Computed values

When trigonal Ga3 Pt2 (P3̄m1) is calculated with TPSS, the average DOS within approximately ±0.2 eV of the Fermi level is 0.231 states/eV per atom.

When In2AlGaAsSb3 (Amm2) is calculated with LDA, the computed band gap E_g is 0.0 eV.

When rhombohedral As1 Ga2 N1 (R3m) (+1.5% axial strain along [11̄00] at fixed cross-section) is calculated with GGA-PBEsol, the average DOS within approximately ±0.2 eV of the Fermi level is 0.136 states/eV per atom.

We ran GGA-PBEsol on chalcopyrite BeSiN₂ (I4̄2d) (ε_[001] = -0.8%, uniaxial) (remark: without LO-TO splitting) and found that its maximum zone-center phonon frequency (no LO-TO splitting) is 886 cm^-1.

We ran GGA-PBE on rhombohedral Ag1 Pt1 Rh3 (R3m) and found that its V/N is 15 Å³ per atom.

We ran LDA on PbZnSe2 (P3m1) and found that its C44 is -23.90 GPa.

We ran r²SCAN on monoclinic Au3 Na1 S2 (C2/m) and found that its V/N is 23 Å³ per atom.

We ran GGA-PBEsol on rutile TiO2 (P42/mnm) and found that its V/N is 10 Å³ per atom. Experimentally, it has a volume of 10.41 Å³/atom (diffraction).

When hexagonal O1 Zr3 (P6₃22) is calculated with LDA (remark: doubtful: it includes the strain energy of another functional's geometry), the enthalpy of formation is -1.6 eV atom⁻¹.

We ran MACE-MPA-0 (machine-learned potential) on rhombohedral ordered Mg₀.₈Zn₀.₁Cd₀.₁O (R3̄m) and found that its enthalpy of formation is -2.5 eV atom⁻¹.

We ran GGA-PBEsol on low-cristobalite GaPO₄ (ε_[010] = +0.8%, uniaxial) and found that its longest P–X distance (X = first-shell neighbor) is 1.543 Å and its average Poisson strain is -0.161 %.

We ran MACE-MPA-0 (machine-learned potential) on orthorhombic ordered TiSe₀.₅S₀.₅ (Pmc2₁) and found that its enthalpy of formation is -1.2 eV atom⁻¹.

When rhombohedral C2 Mo1 Ti1 (R3̄m) (ε_[0001] = +1.2%, uniaxial) is calculated with r²SCAN, the average DOS within approximately ±0.2 eV of the Fermi level is 0.314 states/eV per atom, the mean Fermi speed is 5.387 10⁵ m/s, the strain energy is 2.186 meV per atom and the uniaxial stress σ (positive in tension) is 5.920 GPa.

When 3C-SiC is calculated with GGA-PBEsol (remark: doubtful: the result may have an error that comes from the set-up or the analysis), the conduction-band effective mass is 0.29 m_0. When it is measured, the electron mass is 0.31 m_e (zincblende).

When ScPt (Pm-3m) (on the lattice of ScRu) is calculated with GGA-PBEsol, the mean Fermi speed is 7.974 10⁵ m/s.

We ran EAM (force field) on TiCu (R-3m) (remark: doubtful: it relaxed to a cell whose proportions differ from the given one's by over 8%) and found that its C44 is 32.55 GPa.

When cubic In (Pm3̄m) is calculated with PET-OMAD-S (machine-learned potential), the V/N is 27 Å³ per atom. In the lab, In (I4/mmm) shows a volume of 25.49 Å³/atom (diffraction).

When orthorhombic Hf1 Mo1 O5 (Pmn2₁) (4 GPa) is calculated with GGA-PBE, the conduction-band effective mass is 1.05 m_0.

We ran mBJ on ZnSnO2 (Pm) and found that its computed smallest direct gap is 1.908 eV.

We ran GGA-PBE on tetragonal Au1 In4 (I4/mmm) and found that its average DOS within approximately ±0.2 eV of the Fermi level is 0.411 states/eV per atom.

We ran GGA-PBEsol on LiNbO3-type ZnSnO3 (R3c) and found that its conduction-band effective mass is 0.19 m_0.

We ran PET-OMAD-S (machine-learned potential) on AlB2-type YB₂ (ε_[11̄00] = -1.5%, uniaxial) and found that its strain energy is 2.740 meV per atom and its uniaxial stress σ (positive in tension) is -4.922 GPa.

We ran PET-OMat-S (machine-learned potential) on tetragonal ordered YAl₂.₅Ga₀.₅N₄ (P4/mmm) (at the lattice parameters of Y₂Sc₅GaN₈) (remark: without LO-TO splitting) and found that its maximum zone-center phonon frequency (no LO-TO splitting) is 597 cm^-1.

When orthorhombic Al1 As2 Ga2 Sb1 (Imm2) (ε_[100] = +0.75%, uniaxial) is calculated with GGA-PBEsol, the V/N is 25 Å³ per atom.